ordered Al0.5In0.5GaS3 (R3) by r2SCANh => calculated electronic band gap 2.05 eV
LiAg3Pd2H4 (Amm2), -1% uniaxial deformation along [100] by MS2 => calculated electronic band gap 0.00 eV
Sr2TiSnO6 (P4/mmm), P = 7.5 GPa by r²SCAN (remark: doubtful: the k-points may have missed a band edge, or a crossing of bands) => calculated electronic band gap 3.52 eV
α-TeO2, -1.6% isotropic strain within the (001) plane by GGA-PBE => calculated electronic band gap 2.86 eV [expt.: unstrained TeO2 (P41212): optical gap = 3.5 eV]
cubic SrTiO3 (Pm-3m), on the lattice of BaTiO3 by HSE => calculated electronic band gap 3.10 eV [expt.: unstrained SrTiO3 (cubic perovskite, Pm-3m): band gap = 3.2 eV]
Ag5In4Sn (Cm) by r²SCAN => calculated electronic band gap 0.00 eV
MoPtSe2Te2, 2D sheet, cell parameters taken from ZrPtSe2Te2 by r²SCAN => calculated electronic band gap 0.00 eV
CsAuTe (Pmma), -3.6% isotropic strain within the (001) plane by AM05 => calculated electronic band gap 0.91 eV
ordered MoS0.75Se0.75Te0.5 (P3m1), +0.8% isotropic strain within the (0001) plane by PBE+D3(BJ) => calculated electronic band gap 0.15 eV
Pb2BiAsO6 (P4/mmm) by HSE => calculated electronic band gap 0.00 eV
ordered WS1.5Se0.5 (P3m1) by PBE0@PBE => calculated electronic band gap 1.74 eV
ordered Hf0.5Zr0.5O2 (Pc), +1.5% isotropic strain within the (010) plane by GGA-PBE => calculated electronic band gap 3.81 eV
3C-SiC (F-43m) by PBE+D4 => calculated electronic band gap 1.42 eV [expt.: band gap = 2.39 eV (cubic, 300 K)]
ordered Sb2Se1.5Te1.5 (Pmn21), -1% isotropic strain within the (010) plane by HSE06@PBE => calculated electronic band gap 0.57 eV [expt.: unstrained Sb2Se1.5Te1.5 (alloy): optical gap = 0.09 eV (optical properties)]
Ti2NbTa2C5 (R3m), -0.5% isotropic strain within the (10-10) plane by GGA-PBE => calculated electronic band gap 0.00 eV
ordered Hf0.75Zr0.25O2 (P-42m), +2% isotropic strain within the (001) plane by PW91 => calculated electronic band gap 4.01 eV
alpha-Ga2O3 by DFT-LDA => calculated electronic band gap 2.70 eV [expt.: band gap = 5.1 eV (α, corundum)]
Zr2HfCN2 (P3m1) by HSE => calculated electronic band gap 0.00 eV
InGaS3 (C2/m), +2% isotropic strain within the (100) plane by PBE0@PBE => calculated electronic band gap 2.10 eV [expt.: unstrained InGaS3 (P61): band gap = 2.73 eV (imaging spectroscopic ellipsometry)]
HfSnO4 (I41md) by PBEsol+U => calculated electronic band gap 1.95 eV
BaAlBO3F2 (P-62c), -1.5% (0001) biaxial strain, out-of-plane dimension fixed by optB88-vdW => calculated electronic band gap 6.68 eV [expt.: unstrained BaAlBO3F2 (P-62c): optical gap = 7.52 eV (UV absorption edge)]
TaSiC2 (P63mc), +2.25% biaxial strain in the (0001) plane by r²SCAN => calculated electronic band gap 0.00 eV
zinc-blende AlP (F-43m), +1.6% (111) biaxial strain, out-of-plane dimension fixed by HSE => calculated electronic band gap 2.35 eV [expt.: unstrained AlP (adamantine, F-43m): band gap = 2.41 eV (300 K)]
Zn2Cd4SeTe5 (Pmm2), +2.4% isotropic strain within the (010) plane by revPBE+D3 => calculated electronic band gap 0.52 eV